{"compound": "bcc potassium", "system": "at a pressure of 1 GPa", "method": "DFT (PBE)", "volume [Å^3/atom]": 60.8, "experiment": "K (Im-3m) at ambient pressure: volume 72.23 Å³/atom (78 K, diffraction)"}
{"compound": "Pb5S2Se2Te", "space_group": "I-4m2", "system": "at 1 GPa", "method": "DFT (PBE)", "volume [Å^3/atom]": 34.2}
{"compound": "ordered In0.5Al0.25Ga0.25As", "space_group": "Pm", "system": "under biaxial strain of +2.25% in the (010) plane", "method": "PET-OMat-S (machine-learned potential)", "volume [Å^3/atom]": 27.3}
{"compound": "TaNbS5", "space_group": "I4mm", "system": "at a pressure of 3 GPa", "method": "DFT (PBEsol)", "volume [Å^3/atom]": 31.7}
{"compound": "Ba3Zr2TiO9", "space_group": "P4/mmm", "system": "+1% uniaxial strain along [110]", "method": "MACE-MPA-0 (machine-learned potential)", "volume [Å^3/atom]": 14.8}
{"compound": "MgCd2O3", "space_group": "P3m1", "method": "PET-OMat-S (machine-learned potential)", "volume [Å^3/atom]": 15.4}
{"compound": "ordered YSc0.5In0.5N2", "space_group": "C2/m", "system": "uniaxial strain ∥ [001]: +1.2%", "method": "DFT (PBEsol)", "volume [Å^3/atom]": 13.2}
{"compound": "Ce3ZrO8", "space_group": "C2/m", "method": "r2SCAN meta-GGA", "volume [Å^3/atom]": 12.8}